Q: What does revTPSS give for AuCd-type PtMo?
A: The electronic DOS in a window of about ±0.2 eV centered on the Fermi energy is 0.710 states/eV per atom and the mean Fermi velocity ⟨vF⟩ is 3.753 10⁵ m/s.

Q: What does DFT-PBEsol give for monoclinic TiZr₂O in C2/c, No. 15?
A: The electronic DOS in a window of about ±0.4 eV centered on the Fermi energy is 0.708 states/eV per atom, the G_Hill is 33.34 GPa, the Young's modulus E in the Hill approximation is 92.87 GPa, the frequency of the highest optical mode at Γ in the computed cell is 491.1 cm⁻¹, the E_mix (ref. Zr₃O and Ti₃O, both R3̄c) is 40.64 meV/atom and the VRH Poisson's ratio is 0.393.

When unstrained HfO2 (phase not stated) is measured, the electronic permittivity is 4 (from refractive index squared) and the refractive index is 1.95 (infrared).
Q: What does DFT-PBEsol give for tetragonal HfO₂ (-2.4% biaxial strain in the (100) plane)?
A: The mean high-frequency relative permittivity is 5.238 and the n∞ (orientational average) is 2.289.

Task: estimate the PET-OMat-S (machine-learned potential) result for rhombohedral ScCsSTe in R3m, No. 160.
Answer: C44 21.80 GPa, VRH Poisson's ratio 0.250, speed of sound (longitudinal, polycrystalline) 3.775 km s⁻¹, polycrystalline transverse sound velocity 2.181 km s⁻¹ and Debye temperature ΘD from the average sound velocity 229.4 K

Task: estimate the SevenNet-l3i5 (machine-learned potential) result for tetragonal Ag₂SrO₂ in I4₁/amd, No. 141 (remark: without LO-TO splitting).
Answer: highest phonon wavenumber at q = 0 (without LO–TO splitting) 519 cm⁻¹

Q: What does hybrid DFT (HSE06) give for tetragonal Al₄Cu₂MoNb in P4̄m2, No. 115?
A: The heat of formation is -0.2 eV/atom.

Q: What does hybrid DFT (HSE06) give for PtAu5 in Cmmm?
A: The cell volume per atom is 17 Å³/atom.

Task: estimate the SG4 result for BaGaSi in P-6m2 (on the lattice of BaCuSi).
Answer: ab-plane ρ × λ 15.37 10⁻¹⁶ Ω m² and ρλ along the c-axis 44.40 10⁻¹⁶ Ω m²

Task: estimate the hybrid DFT (HSE06) result for tetragonal Ir₂NbTaLa in I4̄m2, No. 119.
Answer: computed bandgap 0.0 eV

When Bi2SeO5 (Aem2) is measured, the volume is 15.91 Å³/atom (293 K, diffraction).
Q: What does r2SCAN+D3(BJ) give for α-Bi₂SeO₅?
A: The cell volume per atom is 16 Å³/atom.

Task: estimate the PET-OMat-S (machine-learned potential) result for tetragonal ordered In₀.₇₅Al₀.₂₅P in I4̄2m, No. 121.
Answer: lowest optical phonon frequency at Γ (imaginary shown as negative) 72.77 cm⁻¹, average lattice thermal conductivity at 300 K 33.99 W m⁻¹ K⁻¹, lattice thermal conductivity κ⊥ (normal to c) at 300 K 35.60 W m⁻¹ K⁻¹, κL,c(300 K) 30.78 W m⁻¹ K⁻¹ and average lattice thermal conductivity of the isotopically pure crystal at 300 K 34.16 W m⁻¹ K⁻¹

Task: estimate the DSH result for tetragonal Ga₃BP₄ in P4̄m2, No. 115 (+2.25% biaxial strain in the (001) plane).
Answer: computed minimum direct band gap 1.511 eV